Computed values

With DFT (r2SCAN), we obtain for beryllium cadmium tin phosphide (BeCdSn2P4) (space group I-4, tetragonal) an atomic volume of 22.5 A^3/atom. With hybrid DFT (HSE06), we obtain for the Ta-Nb-W-Mo compound TaNbW2Mo8 (space group P-1, triclinic) ((100) in-plane biaxial strain of -1.2%) an atomic volume of 15.6 A^3/atom. With SevenNet-0 (machine-learned potential), we obtain for BaMgCO3F2 (space group P6_3/m, hexagonal) an atomic volume of 13.2 A^3/atom. Calculations on Sr4CdCuP2As2 (space group Pm, monoclinic) with DFT (r2SCAN) yield an atomic volume of 28.3 A^3/atom. Calculations on titanium zinc indium nitride (Ti4ZnInN2) (space group P-6m2, hexagonal) ([1-100] axis strained uniaxially by -3%) with hybrid DFT (HSE06) yield an atomic volume of 13.3 A^3/atom. With DFT (LDA), we obtain for GeSb2S4 (space group R-3m) (-3% biaxial strain in the (0001) plane) an atomic volume of 20.9 A^3/atom. Calculations on yttrium scandium copper telluride (YScCu2Te4) (space group P2/m, monoclinic) with r2SCAN+D3(BJ)-ATM yield an atomic volume of 26.8 A^3/atom. Calculations on the Ta-Pd-Al compound TaPd2Al (space group P4/mmm, tetragonal) with optB88-vdW yield an atomic volume of 15.4 A^3/atom. With DFT (PBEsol), we obtain for Ti4NiCu3 (space group P4mm) an atomic volume of 13.6 A^3/atom. With r2SCAN+SOC, we obtain for Mg2GaSi (space group Amm2) (-2.25% uniaxial strain along [100]) an atomic volume of 18.9 A^3/atom. With DFT (PBEsol), we obtain for Ta6BSi2 (space group P-62m, hexagonal) an atomic volume of 15.1 A^3/atom. With SOGGA, we obtain for CuIn2SbSe2 (space group I-4m2, tetragonal) an atomic volume of 27.1 A^3/atom. Calculations on iridium silicide (IrSi2) (space group Pnnm, orthorhombic) with DFT (PBEsol) yield an atomic volume of 15.4 A^3/atom. With B1WC, we obtain for magnesium mercury zinc telluride (Mg2HgZnTe4) (space group Pmm2, orthorhombic) an atomic volume of 31.9 A^3/atom. Calculations on BaMn2Bi2 (space group I4/mmm) (at 1.5 GPa) with DFT (r2SCAN) yield an atomic volume of 28.9 A^3/atom. Calculations on HgZn3S2Se2 (space group Pm, monoclinic) ([100] axis strained uniaxially by +3%) with DFT (LDA) yield an atomic volume of 21.9 A^3/atom. With SCAN+rVV10, we obtain for indium niobate (InNbO4) (space group Cmmm, orthorhombic) an atomic volume of 12.3 A^3/atom. As measured, InNbO4 (P2/c) has a volume of 11.96 Å³/atom (diffraction). With DFT (LDA), we obtain for calcium rhodium aluminum silicide (CaRhAl4Si2) (space group P4/mmm, tetragonal) an atomic volume of 17.2 A^3/atom. With optB86b-vdW, we obtain for Al2PSb (space group R3m, rhombohedral) an atomic volume of 25.0 A^3/atom. With DFT (PBEsol), we obtain for Li2ZnSiSe4 (space group I-4, tetragonal) an atomic volume of 22.3 A^3/atom. Calculations on lutetium niobate (LuNbO4) (space group Cmcm, orthorhombic) with SevenNet-0 (machine-learned potential) yield an atomic volume of 16.1 A^3/atom. With r2SCAN+D3(BJ), we obtain for NbWSSe3 (space group P3m1, trigonal) (at a pressure of 2 GPa) an atomic volume of 19.8 A^3/atom. Calculations on Ag4Cd2Si2SeS7 (space group Pm, monoclinic) with PET-OMat-S (machine-learned potential) yield an atomic volume of 23.2 A^3/atom. Calculations on In5P3As2 (space group C2, monoclinic) with AM05 yield an atomic volume of 26.6 A^3/atom.